First-principles data

RBBF in R3̄c, #167 was studied in r2SCAN, where its calculated band gap equals 6.75 eV. When RbBe2(BO3)F2 (R32) is measured, the optical gap is 7.75 eV (UV absorption edge).